Calculated properties

La2Y2N3F3 (space group Pm), +0.8% uniaxial strain along [001] by DFT (PBE) => atomic volume 17 Å³ per atom
CuAgIn5Sn (space group P4mm), at 1.5 GPa by DFT (r2SCAN) => atomic volume 22 Å³ per atom
Ga2ScAlO6 (space group R3) by DFT (PBE) => atomic volume 10 Å³ per atom
Ti3Co3GeSi2 (space group P-62m) by DFT (PBEsol) => atomic volume 13 Å³ per atom
InGaTe2 (space group P-6m2) by PBE+D3 => atomic volume 33 Å³ per atom
Mn3Co20C6 (space group Fm-3m) by DFT (PBE) => atomic volume 10 Å³ per atom
copper(II) oxide (CuO) (space group P4_2/mmc), +0.5% biaxial strain in the (001) plane by PET-OMat-S (machine-learned potential) => atomic volume 11 Å³ per atom; vs measured: unstrained CuO (C2/c): volume 9.85 Å³/atom (diffraction)
Ag2CoMnF7 (space group Imma) by PBE+U => atomic volume 14 Å³ per atom
Ti2NbMoAl12 (space group Pmmm) by DFT (PBEsol) => atomic volume 15 Å³ per atom
TiAl (space group P-3m1) by rev-vdW-DF2 => atomic volume 17 Å³ per atom
CHf2O6 (space group C2) by DFT (PBEsol) => atomic volume 13 Å³ per atom
Ba3HfZr2O9 (space group Cmmm) by SevenNet-l3i5 (machine-learned potential) => atomic volume 15 Å³ per atom
In4TeSeS2 (space group Pm) by DFT (PBEsol) => atomic volume 26 Å³ per atom
Hf5TaN6 (space group P2/m) by DFT (r2SCAN) => atomic volume 11 Å³ per atom
B2 PtHf (space group Pm-3m) by DFT (PBE) => atomic volume 18 Å³ per atom; vs measured: volume 16.85 Å³/atom (diffraction)
WMoS3Se (space group P3m1) by PBE+D3(BJ) => atomic volume 18 Å³ per atom